1. tetragonal TaMn<sub>2</sub>Ga [P4/mmm]: LDA lowest optical phonon frequency at Γ (imaginary shown as negative) 148.7 1/cm
2. tetragonal YTaGa [P4/nmm]: LDA density of states N(E) averaged over approximately E<sub>F</sub> ± 0.2 eV 0.717 states/eV per atom
3. C4H7I2NTe2 [Cc], +3.6% uniaxial strain along [001], other dimensions held: HSE06 average nearest-neighbor distance 1.479 Å, shortest center-to-vertex distance in the I coordination polyhedron 2.780 Å
4. tetragonal SrAg<sub>2</sub>AuGa<sub>4</sub> [I4/mmm], +3.6% axial strain along [001] at fixed cross-section: r2SCAN density of states N(E) averaged over approximately E<sub>F</sub> ± 0.4 eV 0.384 states/eV per atom, longitudinal stress in uniaxial tension (+) or compression (−) 3.084 GPa
5. hexagonal SrHOF [P6<sub>3</sub>mc], +4.5% [1-100]/[11-20] shear strain: revM06 theoretical smallest valence-to-conduction band gap at the same k-point 8.209 eV
6. trigonal Co<sub>2</sub>PtCu<sub>4</sub>Al<sub>3</sub> [P3m1]: r2SCAN theoretical band gap 0.0 eV
7. Pt3AgAu [P1]: PET-MAD-S 1.6 (machine-learned potential) formation energy per atom 0.0 eV atom⁻¹
8. cubic Ti<sub>4</sub>Pt<sub>7</sub>Ge<sub>6</sub> [Im-3m], at 2.5 GPa: r2SCAN magnetic moment per atom 0.4 μB per atom
9. trigonal silver indium telluride [P3m1], ε<sub>biax</sub> = +0.8% in the (0001) plane: MACE-MPA-0 (machine-learned potential) volume 36 Å3/atom; vs lab value: unstrained AgInTe2 (I-42d): volume = 33.02 Å³/atom (diffraction)
10. monoclinic Nb<sub>2</sub>Te<sub>9</sub> [C2/c]: r2SCAN+D3(BJ) volume 33 Å3/atom
11. orthorhombic Ru<sub>3</sub>Ni<sub>5</sub> [Cmmm]: LDA density of states N(E) averaged over approximately E<sub>F</sub> ± 0.2 eV 1.627 states/eV per atom
12. BaMnSb2O8 [C2/m], spins parallel: LDA magnetic moment per atom 0.3 μB per atom